DFT results

According to HSE, cubic RuAuZn2 [Fm-3m, No. 225] (fixed RuCuZn2 cell) has a density of states within about 0.2 eV of the Fermi level of 0.272 states/eV per atom and a mean Fermi velocity of 7.818 10⁵ m/s. According to r²SCAN+D4, tetragonal BeCu2SiS4 [I-42m, No. 121] has a lowest optical phonon at the zone centre (negative if imaginary) of 111.2 cm⁻¹, a mean electronic relative permittivity of 6.613 and a long-wavelength refractive index (mean over directions) of 2.571. According to PET-OMAD-S (machine-learned potential), MoSi2-type Ti2Pd [I4/mmm] (-0.75% uniaxial strain along [100]) has a lowest optical phonon at the zone centre (negative if imaginary) of 157.3 cm⁻¹. According to rVV10, monoclinic HfZrTiS6 [Cm, No. 8] has a hole mass (harmonic mean over directions) of 0.647 m_e. At the MACE-MPA-0 (machine-learned potential) level, orthorhombic SnGe2Si5 [Pmm2, No. 25] shows a formation energy of 0.07 eV/atom. According to r²SCAN, rhombohedral PbBi2ZrO6 [R3, No. 146] has an electron effective mass of 0.84 m_e. At the WC level, TaW2ReP4 [P-6m2] (remark: doubtful: it includes the strain energy of another functional's geometry) shows a formation energy of -0.52 eV/atom. At the PET-OMat-S (machine-learned potential) level, IrCoCuAl [F-43m] shows a shear modulus (Hill average) of 65.49 GPa, a Young's modulus (Hill average) of 176.0 GPa, an elastic constant C11 of 219.2 GPa, an elastic constant C12 of 172.5 GPa, an elastic constant C44 of 126.6 GPa and a Poisson's ratio (Hill average) of 0.344. At the PET-MAD-S 1.6 (machine-learned potential) level, monoclinic zinc nitride (Zn3N2) [C2/m, No. 12] shows a lowest optical phonon at the zone centre (negative if imaginary) of 35.91 cm⁻¹. According to rev-vdW-DF2, diamond (carbon) (uniaxial [111] strain of +2.4%) has a calculated smallest direct gap of 5.115 eV. In the lab, unstrained C (Fd-3m) shows a smallest direct gap of 7.3 eV (ultraviolet reflectance with Kramers-Kronig analysis). According to B3LYP, delafossite silver gallium oxide [R-3m, No. 166] has a calculated smallest direct gap of 3.763 eV. As measured, AgGaO2 (Pna21) has a band gap of 2.19 eV (powder). At the HSE level, tetragonal MoAgGa2 [P4/mmm, No. 123] shows a calculated band gap of 0.00 eV. According to DFT-LDA, ZnSnF6 [Fm-3m] has a formation energy of -2.68 eV/atom. At the MACE-MPA-0 (machine-learned potential) level, cubic Ag4Cu4BiSb3 [P-43m, No. 215] shows a volume of 20.6 Å³/atom. According to r²SCAN, CaCd3ZnTe5 [R3m] has a lowest optical phonon at the zone centre (negative if imaginary) of 11.35 cm⁻¹. At the GGA-PBEsol level, VRu2Zn [P4/mmm] shows a density of states within about 0.2 eV of the Fermi level of 0.684 states/eV per atom, a mean Fermi velocity of 3.508 10⁵ m/s, a shear modulus (Hill average) of 92.10 GPa, a Young's modulus (Hill average) of 245.3 GPa, an elastic constant C11 of 370.8 GPa and an elastic constant C12 of 187.7 GPa. At the HISS level, orthorhombic Ca5MgGe2O2 [Imm2, No. 44] shows an electron effective mass of 0.11 m_e. At the GGA-PBEsol level, monoclinic La6SbPSe4 [C2/m, No. 12] (fixed La6AsPSe4 cell) shows a lowest optical phonon at the zone centre (negative if imaginary) of 79.50 cm⁻¹. At the GGA-PBEsol level, rhombohedral SnGe3S2Se2 [R3m, No. 160] (-1% (0001) biaxial strain) shows an energy relative to the unstrained cell of 1.364 meV/atom and a mean in-plane stress, positive in tension of -1.003 GPa. At the PET-OMat-S (machine-learned potential) level, MoNiGe [Imma] (remark: without LO-TO splitting) shows a highest zone-center phonon of 404 cm-1. According to rVV10, orthorhombic Cr2InB2 [Cmmm, No. 65] (remark: doubtful: it includes the strain energy of another functional's geometry) has a formation energy of -0.06 eV/atom. At the r²SCAN level, tetragonal Sc4TiC4 [I4/m, No. 87] shows a resistivity from phonons at 300 K (in the basal plane) of 75.50 μΩ cm, a resistivity from phonons at 300 K (along c) of 109.1 μΩ cm, an electron-phonon coupling constant λ of 0.881 and an electrons' mean free path at 300 K of 2.538 nm. According to HSE06+D3(BJ), tetragonal TaNb3Se2 [P4mm, No. 99] (-1.5% (001) biaxial strain) has a volume of 16.8 Å³/atom. At the PET-OMAD-S (machine-learned potential) level, gallium antimonide-I (at a pressure of 3 GPa) shows a volume of 27.0 Å³/atom.